compound	symmetry	case	experimental value	functional	remark	result
beta-digallium triselenide	-	-	a = 6.66 Å (diffraction structure determination, on the paper's own axes)	PBE	-	a-axis length 6.812 Å; lattice constant b 11.99 Å; lattice constant c 6.775 Å
Sc₂In (101̄0) surface	P6₃/mmc	d_slab = 4.3 Å	-	PBEsol	-	nearest-neighbor distance averaged over all atoms 2.915 Å; separation of the film's two opposite outermost atomic planes 3.081 Å; min. internuclear distance 2.825 Å
rock-salt cadmium(II) oxide (110) surface	-	d_slab = 6.6 Å	CdO (Fm-3m): mean surface energy 0.5 J/m² (rough surface enthalpy from heat of dissolution of powder, heat of solution calorimetry)	MACE-MPA-0 (machine-learned potential)	-	γ_surf 1.08 J/m^2
half-Heusler TiPtSn	F4̄3m	neutral missing titanium atom (VTi), 24-atom host supercell	-	PBEsol	-	average outward displacement of the defect's nearest neighbors 0.066 Å; largest host-atom relaxation distance 0.066 Å
YAgSe₂ (112̄0) surface	P3m1	d_slab = 4.1 Å	-	HSE06@PBE	-	calculated smallest valence-to-conduction band gap at the same k-point 3.074 eV
1T-niobium(IV) selenide	-	nanosheet, 1 ML	-	PBE	doubtful: it includes the strain energy of another functional's geometry	heat of formation -0.83 eV/atom
TaNbO5	P21/m	(010) surface, 5.7 Å film	-	PET-OMAD-S (machine-learned potential)	-	γ_surf 0.72 J/m^2
RbNaH₂O₂	Pm	-	-	PBE	-	average electronic part of the relative permittivity 2.201; long-wavelength refractive index n_∞ averaged over polarisation directions 1.484